Simulation summary

* PdSrH$_6$ (R$\bar{3}$m): DFT-PBEsol polycrystalline transverse sound velocity 2.455 km/s, Debye temperature Θ$_D$ from the average sound velocity 377.4 K
* KRbTe$_5$ (Cm): DFT (r2SCAN) polycrystalline transverse sound velocity 1.290 km/s, Debye temperature Θ$_D$ from the average sound velocity 126.1 K
* HfBa$_2$O$_4$ (I4/mmm), 15 GPa: hybrid DFT (HSE06) polycrystalline transverse sound velocity 2.937 km/s, Debye temperature Θ$_D$ from the average sound velocity 398.0 K
* fergusonite yttrium niobate: DFT (r2SCAN) polycrystalline transverse sound velocity 3.388 km/s, Debye temperature Θ$_D$ from the average sound velocity 489.0 K
* Fr5BrClI3 (P-1), P1 order with 42% unlike pairs: PET-MAD-S 1.6 (machine-learned potential) polycrystalline transverse sound velocity 0.933 km/s, Debye temperature Θ$_D$ from the average sound velocity 81.41 K
* RbHg2GaTe4 (I222): DFT-PBEsol polycrystalline transverse sound velocity 1.143 km/s, Debye temperature Θ$_D$ from the average sound velocity 115.5 K
* NbSrNO$_2$ (P4mm): DFT (r2SCAN) polycrystalline transverse sound velocity 3.175 km/s, Debye temperature Θ$_D$ from the average sound velocity 435.9 K
* La3RuGa2Zn3 (P-62m): DFT (r2SCAN) (remark: doubtful) polycrystalline transverse sound velocity 1.970 km/s
* Sc$_4$SiGe$_3$ (P$\bar{1}$), P$\bar{1}$-ordered, unlike-pair fraction 50%: PET-OMAD-S (machine-learned potential) polycrystalline transverse sound velocity 3.629 km/s, Debye temperature Θ$_D$ from the average sound velocity 454.0 K
* CrPt2Ag (P4/mmm): DFT (r2SCAN) polycrystalline transverse sound velocity 2.226 km/s, Debye temperature Θ$_D$ from the average sound velocity 299.4 K
* MnTaSc$_2$ (Imm2): DFT (r2SCAN) polycrystalline transverse sound velocity 2.855 km/s, Debye temperature Θ$_D$ from the average sound velocity 357.5 K
* PtTaSi (Cmcm): DFT-PBEsol polycrystalline transverse sound velocity 2.530 km/s, Debye temperature Θ$_D$ from the average sound velocity 341.8 K [experiment: PtTaSi (Pnma): Debye temperature 318 K (polycrystal, calorimetric, low-temperature specific heat)]
* VNbN$_2$ (Fdd2): PET-OMat-S (machine-learned potential) polycrystalline transverse sound velocity 5.530 km/s, Debye temperature Θ$_D$ from the average sound velocity 847.5 K
* GaBN2 (P-4m2): DFT-PBEsol polycrystalline transverse sound velocity 5.769 km/s, Debye temperature Θ$_D$ from the average sound velocity 936.7 K
* Y$_3$PS$_2$ (C2/c): MACE-MPA-0 (machine-learned potential) polycrystalline transverse sound velocity 3.410 km/s, Debye temperature Θ$_D$ from the average sound velocity 403.1 K
* Ag7Cd (Fm-3m), on the lattice of Ag7In: hybrid DFT (HSE06) (remark: doubtful) polycrystalline transverse sound velocity 1.067 km/s, Debye temperature Θ$_D$ from the average sound velocity 137.4 K